Simulation summary

HISS predicts that a neutral S vacancy (site 2 of 3) in In4TeS3 (Pm) (32-atom cell) has a calculated width of the largest electronic gap close to EF of 1.133 eV and a calculated energy gap between occupied and unoccupied states of 1.133 eV.
DD-RSH-CAM gives Ba substituting for Cs (site 2 of 2) in Cs3As2Cl9 (P-3m1) (1 in 6) a calculated width of the largest electronic gap close to EF of 3.281 eV, a calculated energy gap between occupied and unoccupied states of 3.281 eV, a total magnetization of the cell of 1 Bohr magnetons and a highest spin moment of any atom of 0.421 Bohr magnetons.
hybrid DFT (HSE06) predicts that a Ge-on-Cd substitution (Ge_Cd) in orthorhombic cadmium orthostannate (with 6.25% germanium) has a calculated width of the largest electronic gap close to EF of 1.254 eV and a calculated energy gap between occupied and unoccupied states of 1.254 eV.
B3LYP gives a Sn-on-Ge substitution (Sn_Ge) in Ca4GeSe5 (I4) (on 1 of 4 sublattice sites) a calculated width of the largest electronic gap close to EF of 3.243 eV and a calculated energy gap between occupied and unoccupied states of 3.243 eV.
HISS gives RbKSc2S4 (P-6m2) a calculated width of the largest electronic gap close to EF of 3.341 eV and a calculated energy gap between occupied and unoccupied states of 3.341 eV.
DD-r2SCANH predicts that the neutral Zn vacancy (V_Zn) in Zn2CrAl3O8 (zinc chromium aluminum oxide) (R-3m) (supercell of 28 atoms) (remark: doubtful) has a calculated width of the largest electronic gap close to EF of 1.879 eV.
hybrid DFT (HSE06) predicts that a neutral O vacancy (next to 2 Mg and 2 Zn) in Mg2CdZn2O5 (C2) (30-atom cell) has a calculated width of the largest electronic gap close to EF of 2.578 eV and a calculated energy gap between occupied and unoccupied states of 2.578 eV.
When Cu2ZnGeS4 (I-42m) is measured, the band gap is 2.25 eV (stannite, 300 K, direct). HISS gives stannite Cu2ZnGeS4 (I-42m) a calculated width of the largest electronic gap close to EF of 2.166 eV and a calculated energy gap between occupied and unoccupied states of 2.166 eV.
In the lab, undoped SiO2 (phase not stated) shows a band gap of 9.0 eV (300 K). hybrid DFT (HSE06) predicts that a Mg-on-Si substitution (Mg_Si) (site 2 of 2) in coesite (silicon dioxide) (on 1 of 8 sublattice sites) has a calculated width of the largest electronic gap close to EF of 4.828 eV, a calculated energy gap between occupied and unoccupied states of 1.938 eV, a total magnetization of the cell of 2 Bohr magnetons and a highest spin moment of any atom of 0.665 Bohr magnetons.
In the lab, undoped SiC (4H, P63mc) shows a band gap of 3.2 eV (scanning tunnelling spectroscopy). DD-r2SCANH predicts that Sn substituting for C (site 2 of 2) in 4H-SiC (P63mc) (1 in 36) has a calculated width of the largest electronic gap close to EF of 2.047 eV and a calculated energy gap between occupied and unoccupied states of 2.047 eV.
When CdTe (P63mc) is measured, the band gap is 1.47 eV (film, UV-Vis absorption). DFT-PBEsol gives Pd substituting for Cd in wurtzite CdTe (P63mc) (1 in 18) a calculated width of the largest electronic gap close to EF of 0.377 eV and a calculated energy gap between occupied and unoccupied states of 0.000 eV.
DFT-PBEsol gives SiGe2N4 (P21/m) a calculated width of the largest electronic gap close to EF of 2.891 eV and a calculated energy gap between occupied and unoccupied states of 2.891 eV.